Simulation summary

[LDA] face-centered cubic La, (001) slab, slab thickness = 7.7 Å (remark: doubtful: it includes the strain energy of another functional's geometry): surface energy σ = 0.82 J m⁻²
[HSE06] HfVO4, (110) film, about 7 Å thick ({100} on the underlying tetragonal axes), with Se for the outermost O: highest spin magnetic moment among all atomic sites = 1.552 μB
[HSE06@PBE] PbSb2O6-type SrSb2O6, (10-11) slab, slab thickness = 10.5 Å: theoretical VBM–CBM gap = 3.91 eV; vs measured: bulk SrSb2O6 (P-31m): band gap 5.0 eV (powder, optical)
[PBE] ordered Sn0.5Si0.5O2 (No. 20), (110) slab, slab thickness = 10.5 Å: theoretical minimum direct energy gap = 2.651 eV
[r2SCAN+rVV10] LiPd7 (No. 225), Li-site Ga, site fraction 1/4 (remark: doubtful: it includes the strain energy of another functional's geometry): ΔE_sub = -0.61 eV
[r2SCAN] ordered Hf0.5Zr0.5Se2 (No. 166): formation energy = -1.19 eV atom⁻¹
[PBE] vacancy-ordered double perovskite Rb2TeCl6 (No. 225), (111) slab, slab thickness = 12.2 Å: surface energy σ = 0.04 J m⁻²
[PBEsol] B2 CuPd, Cu-site Mn, site fraction 1/16: ΔE_sub = -0.51 eV
[HSE06] GeSb2SeTe3, sheet (remark: doubtful): electron affinity χ = 4.68 eV
[PBEsol] Ca2NBr (No. 166), (11-20) slab, slab thickness = 7.3 Å: electron affinity χ = 1.83 eV
[HSE06] ZnSnO3 (No. 12): theoretical VBM–CBM gap = 3.21 eV; vs measured: ZnSnO3 (phase not stated): band gap 3.5 eV (1e+20 carriers per cm³)
[PBE+D3(BJ)] In2GaSe3 (No. 8), nanosheet, 2 ML: mean nearest-neighbor separation = 2.571 Å, thickness excluding van der Waals radii = 13.82 Å, average layer-to-layer distance = 8.243 Å
[MEAM (force field)] Pt (Fm-3m), (001) surface, 6.0 Å film: surface energy σ = 2.27 J m⁻²; vs measured: Pt (Fm-3m): mean surface energy 2.28 J/m² (solid at melting point)
[r2SCAN] InP, (110) slab, slab thickness = 6.3 Å (remark: doubtful: it includes the strain energy of another functional's geometry): surface energy σ = 0.77 J m⁻²; vs measured: surface energy 0.86 J/m² (single crystal, (110) face, indentation bend fracture)
[r2SCAN] NaCu2 (Fd-3m), Cd substituting for Cu, 1 in 16: lattice parameter along the a axis = 7.229 Å, doped-site bond distance d_avg, averaged over the 6 nearest neighbours = 2.653 Å, atomic volume change ΔΩ/Ω0 = 3.281 %
[r2SCAN] Nb4CN2 (No. 139), (100) slab, slab thickness = 6.6 Å (remark: doubtful: it includes the strain energy of another functional's geometry): surface energy σ = 1.77 J m⁻²